Computed values

At the GGA-PBEsol level, N4 Nb3 V1 in R-3m (under 5 GPa pressure) shows a volume of 10 Å³/atom.

At the GGA-PBE level, HfTaMo2Si4 in Pmmm shows an energy of formation of -0.2 eV/atom.

At the GGA-PBE level, Be1 Ni1 O2 in P3m1 shows a density of 4.737 g/cm³, a mean distance to the nearest neighbour of 1.725 Å, a lattice constant a of 2.792 Å, a lattice constant c of 5.179 Å and a mean distance from the Ni site to its 4 nearest neighbours of 1.942 Å.

According to PET-OMAD-S (machine-learned potential), B1 Ga1 In1 P3 in P3m1 has an energy of formation of 0.0 eV/atom.

According to PBE+D3(BJ), NaMgBO3 in C2/c (+1% uniaxial strain along [100]) has a mean electron mass of 0.46 m_e.

At the PET-OMat-S (machine-learned potential) level, Au1 Cu1 In8 in C222 (-4.5% (001) biaxial strain, out-of-plane dimension fixed) shows an energy relative to the unstrained cell of 33.53 meV/atom and a mean in-plane stress, positive in tension of -5.317 GPa.

According to MACE-MPA-0 (machine-learned potential), O4 Ta1 Y1 in I-4m2 has an energy of formation of -3.4 eV/atom. Experimentally, O4 Ta1 Y1 (M' monoclinic, P2/c) has a formation enthalpy of -2067 kJ/mol (powder, 298 K, oxide melt solution calorimetry with literature oxide enthalpies).

According to EAM (force field), Fe2 Ni1 Pt1 in Pmmm has a bulk modulus of 167 GPa.

According to optB88-vdW, In1 N4 Sc2 Y1 in R-3m (uniaxial strain ∥ [0001]: -2.4%) has a mean electron mass of 0.41 m_e.

At the LDA level, hexagonal CdS shows a hole mass (harmonic mean over directions) of 0.297 m_e. Experimentally, it has a hole mass of 0.8 m_e (density-of-states).

At the GGA-PBE level, La1 Rb1 S2 in R-3m (uniaxial strain ∥ [0001]: +1.6%) shows a mean electron mass of 0.66 m_e.

At the r²SCAN level, Al2 As2 In2 P1 Sb1 in P1 shows a volume of 26 Å³/atom.

At the SevenNet-l3i5 (machine-learned potential) level, Ni2 Pd1 in P-3m1 shows an elastic constant C44 of 54.02 GPa, a Poisson's ratio (Hill average) of 0.336, a longitudinal speed of sound in a polycrystal of 5.153 km/s, a transverse speed of sound in a polycrystal of 2.563 km/s and an elastic Debye temperature of 367.3 K.

At the HSE level, As1 Ba2 Br2 Cs1 in P-6m2 (under biaxial strain of -1.5% in the (0001) plane) shows a theoretical smallest direct gap of 1.483 eV.

At the GGA-PBEsol level, As1 Nb1 in I41md (under biaxial strain of -1% in the (001) plane) shows a lattice constant a of 3.404 Å, a lattice constant c of 11.72 Å, a density of 8.209 g/cm³, a mean distance to the nearest neighbour of 2.595 Å, a shortest distance from As to its first shell of neighbours of 2.595 Å and a longest distance from As to its first shell of neighbours of 2.596 Å. In the lab, unstrained As1 Nb1 (I41md) shows a = 3.449, c = 11.665 Å. In the lab, unstrained As1 Nb1 (tetragonal, I41md) shows a density of 7.93 g/cm³.

At the GGA-PBEsol level, Al1 O4 Ta1 in Pnc2 shows an elastic Debye temperature of 541.5 K.